Simulation summary

Q: What does HSE06 give for B2 TiCo (space group Pm-3m)?
A: The bulk modulus is 146 GPa.
Experiment gives it a bulk modulus of 154 GPa.

Task: estimate the PBE0 result for hcp elemental ruthenium (space group P6$_{3}$/mmc, no. 194).
Answer: bulk modulus 370 GPa
In the lab, it shows a bulk modulus of 321 GPa.

Task: estimate the rev-vdW-DF2 result for rock-salt AgBr (space group Fm-3m).
Answer: bulk modulus 46 GPa
Experimentally, it has a bulk modulus of 40.7 GPa (298 K, adiabatic).

Task: estimate the PBE+D3, Reuss's bound, as under hydrostatic pressure result for bütschliite K$_{2}$Ca(CO$_{3}$)$_{2}$.
Answer: bulk modulus 44 GPa
When it is measured, the bulk modulus is 48.8 GPa (single crystal, 298 K, single-crystal synchrotron XRD in helium to 6 GPa).